formula, symmetry, case, lab value, method, remark, result
Cd3STe2, P1, "Te-site Cl (Cl_Te) (site 2 of 4), 1 of 8 replaced", -, DFT-PBEsol, -, substitution energy -0.18 eV
ZrS2I2, -, "As substituting for S (site 2 of 2) in a sheet, 1 in 12", -, DFT (r2SCAN), -, ionisation energy 5.75 eV
Co2PdSc3, P4/mmm, "Co-site Al (Al_Co), 1 of 8 replaced", -, PBEsol+DMFT, -, long-time d-shell moment in the paramagnet (maximum over sites) 0.444 Bohr magnetons; largest instantaneous d-shell magnetic moment 1.483 Bohr magnetons
titanium digermanide, Pnma, -, TiGe2 (Fddd): volume 15.97 Å³/atom (diffraction), PET-OMAD-S (machine-learned potential), -, V/N 16.0 A^3/atom
Ca3Mg4La, P4/mmm, "neutral Ca vacancy (site 1 of 2), 32-atom cell", -, mBEEF, -, average DOS within approximately ±0.4 eV of the Fermi level 0.896 states/eV per atom
AsGa4P2Sb, Pm, "As-site Si (Si_As), 1 of 4 replaced", -, optB88-vdW, doubtful: it includes the strain energy of another functional's geometry, substitution energy 0.90 eV
GaNi3Zn3, R-3m, "Ga-site Si (Si_Ga), 1 of 4 replaced", -, DFT-PBEsol, -, substitution energy -0.17 eV
Cs2NbSeCl5, I4mm, "S substituting for Se, 1 in 4", -, DFT (r2SCAN), -, computed largest Eg near the Fermi energy 1.933 eV; computed E_gap (HOMO-LUMO) 1.933 eV
Hf9Zr3N5F, P-1, close pair, -, HISS, doubtful: it includes the strain energy of another functional's geometry, pairwise interaction energy ΔE_int (positive = repulsive) -0.040 eV
GaIn2P2Sb(010) surface, Imm2, 6.3 Å thin film, -, hybrid DFT (HSE06), -, electron affinity 4.14 eV
Cu3Ni2Pt(010) surface, Cm, 6.5 Å thin film, -, DFT (r2SCAN), -, average DOS within approximately ±0.2 eV of the Fermi level 0.686 states/eV per atom; spin polarisation in the vicinity of the Fermi level -39.11 %; largest single-site spin moment (m_max) 0.873 Bohr magnetons
Al3Ge2Sc2, C2/m, -, -, MACE-MPA-0 (machine-learned potential), -, V/N 17.9 A^3/atom